Simulation summary

Bi₂WO₆ [No. 12] / DFT (r2SCAN) / volume per atom 14 A^3/atom [experiment: volume = 14.40 Å³/atom (diffraction)]